{"compound": "AgGaI4", "space_group": "I-4, tetragonal", "method": "the RPA on the volume (on r2SCAN's orbitals)", "equilibrium volume V0 within the random phase approximation (RPA) [Å³ per atom]": 38.35}
{"compound": "Th3IrH4O4", "space_group": "Amm2", "method": "the RPA on the volume (on r2SCAN's orbitals)", "equilibrium volume V0 within the random phase approximation (RPA) [Å³ per atom]": 11.99}
{"compound": "CoAl3O6", "space_group": "R3, rhombohedral", "method": "the RPA on the volume (on r2SCAN's orbitals)", "equilibrium volume V0 within the random phase approximation (RPA) [Å³ per atom]": 8.63}
{"compound": "PtCrO4", "space_group": "I41md", "method": "the RPA on the volume (on r2SCAN's orbitals)", "equilibrium volume V0 within the random phase approximation (RPA) [Å³ per atom]": 10.26}
{"compound": "Mg2(BO3)(OH)", "space_group": "P21, monoclinic", "method": "the RPA on the volume (on r2SCAN's orbitals)", "equilibrium volume V0 within the random phase approximation (RPA) [Å³ per atom]": 12.74}
{"compound": "Sr2Th4H13", "space_group": "Pmm2, orthorhombic", "method": "the RPA on the volume (on r2SCAN's orbitals)", "equilibrium volume V0 within the random phase approximation (RPA) [Å³ per atom]": 13.09}
{"compound": "La3YO6", "space_group": "R-3, rhombohedral", "method": "the RPA on the volume (on r2SCAN's orbitals)", "equilibrium volume V0 within the random phase approximation (RPA) [Å³ per atom]": 17.47}
{"compound": "B28C3", "space_group": "P1, triclinic", "method": "the RPA on the volume (on r2SCAN's orbitals)", "equilibrium volume V0 within the random phase approximation (RPA) [Å³ per atom]": 7.22}
{"compound": "Tl2RaGeTe4", "space_group": "P-421c, tetragonal", "method": "the RPA on the volume (on r2SCAN's orbitals)", "equilibrium volume V0 within the random phase approximation (RPA) [Å³ per atom]": 35.60}
{"compound": "CoAuO2", "space_group": "P63/mmc, hexagonal", "method": "the RPA on the volume (on r2SCAN's orbitals)", "equilibrium volume V0 within the random phase approximation (RPA) [Å³ per atom]": 11.09}
{"compound": "NaBaAlWO6", "space_group": "P63mc, hexagonal", "method": "the RPA on the volume (on PBEsol's orbitals)", "equilibrium volume V0 within the random phase approximation (RPA) [Å³ per atom]": 12.76}
{"compound": "MgB12H9", "space_group": "C2/m, monoclinic", "method": "the RPA on the volume (on r2SCAN's orbitals)", "equilibrium volume V0 within the random phase approximation (RPA) [Å³ per atom]": 9.06}
{"compound": "ScSi", "space_group": "Immm, orthorhombic", "method": "the RPA on the volume (on r2SCAN's orbitals)", "equilibrium volume V0 within the random phase approximation (RPA) [Å³ per atom]": 18.71}
{"compound": "Na2FeIrO6", "space_group": "P21/c, monoclinic", "method": "the RPA on the volume (on r2SCAN's orbitals)", "equilibrium volume V0 within the random phase approximation (RPA) [Å³ per atom]": 10.96}
{"compound": "CsAgI2", "space_group": "I4/mcm", "method": "the RPA on the volume (on r2SCAN's orbitals)", "equilibrium volume V0 within the random phase approximation (RPA) [Å³ per atom]": 38.61}
{"compound": "Ag2TaSbO6", "space_group": "R-3, rhombohedral", "method": "the RPA on the volume (on r2SCAN's orbitals)", "equilibrium volume V0 within the random phase approximation (RPA) [Å³ per atom]": 11.92}
{"compound": "V2NiH6", "space_group": "P21/m", "method": "the RPA on the volume (on r2SCAN's orbitals)", "equilibrium volume V0 within the random phase approximation (RPA) [Å³ per atom]": 6.41}
{"compound": "CoAlB3O7(OH)", "space_group": "Cmce, orthorhombic", "method": "the RPA on the volume (on r2SCAN's orbitals)", "equilibrium volume V0 within the random phase approximation (RPA) [Å³ per atom]": 7.08}
{"compound": "Rh4SbTe3", "space_group": "P63/mmc", "method": "the RPA on the volume (on r2SCAN's orbitals)", "equilibrium volume V0 within the random phase approximation (RPA) [Å³ per atom]": 19.63}
{"compound": "Co4Al", "space_group": "I4/m, tetragonal", "method": "the RPA on the volume (on r2SCAN's orbitals)", "equilibrium volume V0 within the random phase approximation (RPA) [Å³ per atom]": 11.42}
{"compound": "Mg3Si9B36C", "space_group": "R3m, rhombohedral", "method": "the RPA on the volume (on r2SCAN's orbitals)", "equilibrium volume V0 within the random phase approximation (RPA) [Å³ per atom]": 9.82}
{"compound": "Na2BeO2", "space_group": "Ibam, orthorhombic", "method": "the RPA on the volume (on PBEsol's orbitals)", "equilibrium volume V0 within the random phase approximation (RPA) [Å³ per atom]": 10.19, "experiment": "Na2BeO2 (P21): volume = 11.89 Å³/atom (diffraction)"}
{"compound": "post-perovskite MgGeO3", "space_group": "Cmcm", "method": "the RPA on the volume (on r2SCAN's orbitals)", "equilibrium volume V0 within the random phase approximation (RPA) [Å³ per atom]": 9.09, "experiment": "MgGeO3 (C2/c): volume = 10.88 Å³/atom (293 K, diffraction)"}
{"compound": "Si3O4N2H2", "space_group": "C2/c, monoclinic", "method": "the RPA on the volume (on r2SCAN's orbitals)", "equilibrium volume V0 within the random phase approximation (RPA) [Å³ per atom]": 10.96}